crystal & symmetry & system & functional & result & experiment \\
\hline
cubic ordered K$_{0.75}$Li$_{2.25}$Bi & Pm$\bar{3}$m, cubic & - & HSE06 & calculated minimum vertical gap between the valence and conduction bands 0.29 eV & - \\
monoclinic ZrSnO$_{4}$ & P2/c, monoclinic & - & r²SCAN+rVV10 & calculated density 6.26 g/cm³; E$_{coh}$ 6.31 eV atom⁻¹ & - \\
rhombohedral MnMoCl$_{6}$ & R$\bar{3}$, rhombohedral & - & r²SCAN+U & atomic volume 23.3 Å³ per atom & - \\
monoclinic Ba(IO$_{3}$)$_{2}$ & C2/c, monoclinic & no spin & PBE & formation energy per atom -1.05 eV atom⁻¹ & Ba(IO3)2 (C2/c): formation enthalpy = -1027 kJ/mol, or -1.183 eV/atom (298 K) \\
triclinic Li$_{2}$SrBeF$_{6}$ & P1, triclinic & - & HSE06 & atomic volume 12.1 Å³ per atom & - \\
ZnGe5As2 & P-4m2 & - & HSE06 & calculated electronic band gap 0.19 eV & - \\
hexagonal HfIr$_{3}$ & P6$_{3}$/mmc, hexagonal & - & PBE & atomic volume 15.7 Å³ per atom & HfIr3 (Pm-3m): volume = 15.23 Å³/atom (diffraction) \\
orthorhombic NaGeB$_{3}$ & Pnnm, orthorhombic & - & r²SCAN & net magnetization 0.00 μB per atom & - \\